First-principles data

Crystal & Space group & Case & Method & Remark & Computed smallest direct gap [eV] & experimental value \\
\hline
Ca2H3PO6 & P-62m & - & PBE0@PBE & - & 4.189 & - \\
1T-HfS2 & - & (0001) plane strained biaxially by +1.6% & HSE06@PBE & - & 2.827 & - \\
Co4GeSi3 & R3, #146 & - & PBE0 & doubtful: the step to a band edge, which was taken from another method's bands, may not hold here & 0.717 & - \\
VTaO5 & Pm, #6 & under 9 GPa pressure & r2SCAN & - & 1.660 & - \\
SnZnO3 & R3c, #161 & -3.6% biaxial (0001) strain at constant perpendicular cell length & PW91 & - & 1.480 & unstrained SnZnO3 (R3c): band gap 3.4 eV \\
orthorhombic ZnGeN2 & Pna21, #33 & (001) plane strained biaxially by -3% & HSE06@PBE & - & 3.241 & unstrained ZnGeN2 (Pna21): band gap 3.2 eV (powder, diffuse reflectance at room temperature) \\
cubic HfO2 & - & - & LAK & - & 4.462 & HfO2 (phase not stated): smallest direct gap 5.9 eV \\
Na3SbO4 & I-43m, #217 & - & revTPSS & - & 2.623 & - \\
Y2O3 & R-3c, #167 & under 2 GPa pressure & HSE06@PBE & - & 6.315 & Y2O3 (Ia-3) at ambient pressure: optical gap 5.61 eV (polycrystal, Tauc analysis of the UV absorption edge) \\
zinc-blende SnC & F-43m, #216 & - & GW (G0W0 from PBE) & - & 1.331 & - \\
Ga2InBiO6 & P-3m1, #164 & - & HSEsol & - & 2.980 & - \\
SiS2 & Pa-3, #205 & - & PBEsol0 & - & 0.572 & - \\
GeSiN2O & P21, #4 & (100) plane strained biaxially by +0.75% & GW (G0W0 from PBE) & - & 5.615 & - \\
Sn4Se5S3 & Cm & -0.5% uniaxial strain along [100] & r²SCAN+D3(BJ) & - & 0.685 & - \\
ZrHfSe4 & - & two-dimensional crystal, biaxial in-plane strain ε = +0.8% & PBEsol & - & 0.487 & - \\
K3ClI2 & P-3m1, #164 & (11-20) plane strained biaxially by +1.2% & WC & - & 3.722 & - \\
PtHfS2Se2 & Pm, #6 & strained +4.5% in shear between [010] and [100] & GW (G0W0 from PBE) & - & 1.348 & - \\
3R-MoS2 & - & +1.2% axial strain in the [11-20] direction & HSE06@PBE & - & 2.212 & - \\
HfSnSi2O8 & Pmmm, #47 & - & HSE06 & - & 3.481 & - \\
In4Te2SeS & - & two-dimensional crystal & r2SCAN & - & 1.417 & - \\
ZnMgTe2 & P3m1, #156 & - & PBEsol & - & 1.359 & - \\
SnGeO4 & Cmmm, #65 & +1% axial strain in the [100] direction & HSE06@PBE & - & 2.276 & - \\
GaAl2P2As & Imm2, #44 & - & PBEsol & - & 1.452 & - \\
Al2PSb & R3m & -3% uniaxial strain along [0001], other dimensions held & HSE06@PBE & - & 1.062 & - \\
ZrPbO3 & P4mm, #99 & - & HSE06 & - & 3.737 & - \\
ZrAl2MgO6 & P4/mmm, #123 & - & HSE06@PBE & - & 4.685 & - \\
spinel Ga2ZnO4 & - & +3% axial strain in the [111] direction & HSE06@PBE & - & 4.220 & - \\
Ge2ScSb3Se8 & C222, #21 & - & PBEsol & doubtful: the gap is so narrow that the bands may be crossed or inverted & 0.224 & - \\
Ga2PAs & Cmm2, #35 & - & LDA & - & 0.999 & GaP0.5As0.5 (alloy, F-43m): smallest direct gap 2.04 eV (polycrystal, 1e+17 carriers per cm³, 300 K, electroreflectance) \\
Al2Sc5N7 & R-3m, #166 & - & PBE & doubtful: the gap is so narrow that the bands may be crossed or inverted & 1.089 & - \\
Sn3Ge3N8 & C2, #5 & +1% axial strain in the [100] direction & r2SCAN & - & 1.057 & - \\
fluorite CaF2 & - & +3% [001] uniaxial strain, lateral dimensions fixed & PBE & - & 7.397 & unstrained CaF2 (fluorite, Fm-3m): smallest direct gap 11.7 eV (single crystal, Γ15-Γ1 interband transition, above exciton peak, reflection spectra) \\